Q: What does HSE06 give for cubic Cs2AuSbBr6 in Fm-3m, no. 225?
A: The calculated E_g^dir is 1.81 eV.

Q: What does PBE give for rhombohedral sodium niobium boride (Na2Nb3B12) in R-3m, no. 166?
A: The magnetic moment per atom is 0.0 Bohr magnetons per atom.

Task: estimate the HSE06 result for orthorhombic lithium tungstate (Li2WO4) in Fmm2, no. 42.
Answer: magnetic moment per atom 0.0 Bohr magnetons per atom

Q: What does r²SCAN+rVV10 give for orthorhombic rubidium tin bromide (RbSnBr3) in Cmcm, no. 63?
A: The volume per atom is 34 Å^3/atom.

Q: What does PBE give for orthorhombic indium tantalate (InTaO4) in Cmcm, no. 63?
A: The magnetic moment per atom is 0.0 Bohr magnetons per atom.

Q: What does GW (G0W0@r²SCAN) give for cubic SrSeF6 in Fm-3m, no. 225?
A: The calculated electronic band gap is 8.1 eV.

Q: What does r²SCAN+U give for tetragonal potassium manganese palladium fluoride (K2MnPdF6) in I4/mmm, no. 139?
A: The max. atomic moment is 4.09 μ_B, the magnetization is 0.00 T and the FM stabilisation energy against the most favourable competing order is -31 meV per magnetic atom.

Q: What does derived from the filling of voids (a learned potential's choice of filling) give for triclinic iron(II) niobate (FeNb2O6) in P1, no. 1 (element: Li)?
A: The Li insertion capacity is 78 mAh/g.

Task: estimate the r²SCAN+rVV10 result for Cs4BiBr3 in C2/m.
Answer: E_f -1.6 eV/atom

Q: What does PBE give for orthorhombic triiron tetraselenide (Fe3Se4) in Pmm2, no. 25?
A: The magnetic moment per atom is 0.0 Bohr magnetons per atom.
In experiments on Fe3Se4 (C2/m), the saturation moment per atom is 0.09857 μB (experimental value quoted from Adachi 1961).

Q: What does r2SCAN give for rhombohedral Cr2CCl2 in R-3m, no. 166?
A: The max. atomic moment is 2.39 μ_B and the magnetization is 0.00 T.

Q: What does r²SCAN+rVV10 give for B2O3 in P212121?
A: The calculated density is 2.32 g cm⁻³, the decomposition energy ΔE_d (compound minus competing phases) is 86 meV per atom and the cohesive energy per atom is 6.73 eV/atom.
As measured, B2O3 (amorphous) has a density of 1812 kg/m³ (298 K). As measured, B2O3 (phase not stated) has a cohesive energy of 6.467 eV per atom (heats of formation).